formula, space group, system, method, remark, net magnetic moment [μB/atom], measured
monoclinic TiVSn₂S₈, "P2/m, No. 10", "2D slab, 1 layer", HSE06+D3(BJ), -, 0.08, -
Fe2Ir3Zn, P4/mmm, "(101) surface, 10.4 Å film", LDA, -, 0.75, -
FeB2, P63/mmc, "(10-10) surface, 4.8 Å film", PBEsol+SOC, -, 0.19, -
monoclinic CoPdPt₂Cu₁₀, "Pm, No. 6", -, PBEsol, -, 0.12, -
Ir₂CoAl, -, "(112̄0)-oriented film, about 8 Å thick", HSE06, -, 0.52, -
ThCr2Si2-type NdCo₂P₂(101) surface, -, 7.1 Å film, PBEsol, -, 0.67, -
monoclinic MgNd₂TiO₆, "P2₁/c, No. 14", -, MS0, -, 0.60, -
tetragonal Ti₅Co₃Al₂(110) surface, "P4/mmm, No. 123", 8.1 Å film, r2SCAN, doubtful: two programs disagree under PBEsol, 0.29, -
rhombohedral KPrS₂, "R3̄m, No. 166", -, r2SCAN, doubtful: the cell isn't fully relaxed, 0.50, -
ErAu2In, Fm-3m, "(110) surface, 4.9 Å film", r2SCAN, -, 0.67, -
Ce2Ni2Sn, Immm, "(001) surface, 3.9 Å film", r2SCAN, -, 0.40, -
trigonal FePd₂O₆, "P3̄1m, No. 162", "2D slab, 3 layers", r2SCAN, -, 0.44, -
monoclinic TiVO₄(010) surface, "P2₁/m, No. 11", 9.2 Å film, PBEsol, -, 0.17, -
TaNi₃, -, "(0001)-oriented film, about 13 Å thick, with Fe for the outermost Ni", HSE06, -, 0.48, -
trigonal BaRhTeO₆(112̄0) surface, "P312, No. 149", 7.8 Å film, r2SCAN, -, 0.11, -
orthorhombic CoPt₅(010) surface, "Cmmm, No. 65", 11.6 Å film, r2SCAN, -, 0.54, -
rhombohedral FeCuO₃(0001) surface, "R3̄, No. 148", 18.2 Å film, LDA+U, not the ground state, 0.60, -
orthorhombic CsFe₂Se₃(110) surface, "Cmcm, No. 63", 7.4 Å film, PBEsol, -, 0.20, -
tetragonal Co₂NiAg(100) surface, "I4/mmm, No. 139", 7.1 Å film, HSE06, -, 1.25, -
monoclinic CaMn₂Bi₂, "P2₁/m, No. 11", -, HSE06, not the ground state, 1.66, -
cubic VMn₂Ga, "Fm3̄m, No. 225", -, r2SCAN, doubtful, 1.09, "saturation moment per atom = 0.45 μB (polycrystal, 5 K, SQUID VSM magnetisation)"
tetragonal Ni₈Al, "I4/mmm, No. 139", -, HISS, -, 0.61, -
TiV2C2, -, "(11-20) film, about 7 Å thick (on the ordered crystal's own axes), with Mo for the outermost Ti", HSE06, -, 0.22, -
Mn2FeNi, I-4m2, "(100) surface, 7.0 Å film", SOGGA, doubtful, 1.35, -